strontium iridium cobalt oxide (Sr2IrCoO6) (P-1)
functional: PBE+U
net magnetic moment μ: 0.00 Bohr magnetons per atom

titanium molybdenum rhenium sulfide (TiMo2ReS8) (P3m1), (0001)-plane biaxial strain: +3%
functional: DFT-LDA
net magnetic moment μ: 0.00 Bohr magnetons per atom

stannite Cu2MnSnS4 (I-42m)
functional: WC
net magnetic moment μ: 0.61 Bohr magnetons per atom
measured: saturation moment per atom 0.5875 μB (in a saturating field, 1.4 K, vibrating-sample magnetometry)

Au3Ni intermetallic (Pm-3m), in the unit cell of Pt3Ni
functional: rSCAN
remark: doubtful
net magnetic moment μ: 0.02 Bohr magnetons per atom

ilmenite-type MnSnO3
functional: AM05
net magnetic moment μ: 0.00 Bohr magnetons per atom

Gd6Hf3W4Fe intermetallic (P63/mmc)
functional: PBE+U
net magnetic moment μ: 3.13 Bohr magnetons per atom

VNb2CN2 (I4mm)
functional: DFT (PBE)
net magnetic moment μ: 0.15 Bohr magnetons per atom

Pb2TiTaO6 (P4/mmm), +1.6% uniaxial strain along [110], other dimensions held
functional: DFT-LDA
remark: doubtful
net magnetic moment μ: 0.00 Bohr magnetons per atom

manganese boride (MnB2) (P6/mmm), (0001)-plane biaxial strain: +0.8%
functional: DFT (PBEsol)
net magnetic moment μ: 0.00 Bohr magnetons per atom
measured: unstrained MnB2 (AlB2 type, P6/mmm): saturation moment per atom 0.0833 μB (bulk magnetic measurements)

FeNi7 intermetallic (Fm-3m)
functional: DFT (PBE)
net magnetic moment μ: 0.90 Bohr magnetons per atom

cobalt indium nitride (Co3InN) (Pm-3m), in the unit cell of Co3CdN
functional: revPBE
net magnetic moment μ: 0.58 Bohr magnetons per atom

Mn3NiCu2Al6 intermetallic (P2/m), under 4.5 GPa pressure
functional: DFT (PBE)
net magnetic moment μ: 0.50 Bohr magnetons per atom

lanthanum palladium cobalt oxide (La4PdCoO8) (C2/m)
functional: r2SCAN meta-GGA
net magnetic moment μ: 0.20 Bohr magnetons per atom

nickel tungsten oxide (Ni3WO6) (R3)
functional: DFT (PBE)
net magnetic moment μ: 0.20 Bohr magnetons per atom

CoAl intermetallic (P3m1)
functional: DFT-LDA
net magnetic moment μ: 0.52 Bohr magnetons per atom

NiAs-type CrSb (P63/mmc), under 10 GPa pressure
functional: r2SCAN meta-GGA
net magnetic moment μ: 1.50 Bohr magnetons per atom

LuMn6Sn4Ge2 (P6/mmm)
functional: DFT (PBE)
net magnetic moment μ: 0.97 Bohr magnetons per atom

L10 FeNi, (001)-plane biaxial strain: +2%
functional: AM05
net magnetic moment μ: 1.62 Bohr magnetons per atom
measured: unstrained FeNi (alloy, Fm-3m): saturation moment per atom 1.64 μB (magnetic induction)

gadolinium scandium silver germanide (Gd4Sc5Ag5Ge8) (Immm)
functional: PBE+U
net magnetic moment μ: 1.39 Bohr magnetons per atom

B20 MnSi, under uniaxial strain of +1.6% in the [111] direction
functional: r2SCAN meta-GGA
remark: doubtful: the run may have ended in a false, metastable or unconverged electronic or spin state
net magnetic moment μ: 0.95 Bohr magnetons per atom
measured: unstrained MnSi (cubic B20, P213): saturation moment per atom 0.2 μB (single crystal, SQUID magnetometry)

Co5Ag6Cu (P3m1), -3.6% biaxial strain in the (10-10) plane
functional: DFT (PBE)
net magnetic moment μ: 0.72 Bohr magnetons per atom

ZnMnAs (P4/nmm)
functional: r2SCAN meta-GGA
net magnetic moment μ: 0.00 Bohr magnetons per atom

lead iron oxide (PbFe2O3) (P21/m)
functional: PBE+U
net magnetic moment μ: 0.00 Bohr magnetons per atom

vanadium tungsten oxide (VWO5) (Pmn21), (001)-plane biaxial strain: -2.4%
functional: DFT (PBEsol)
net magnetic moment μ: 0.10 Bohr magnetons per atom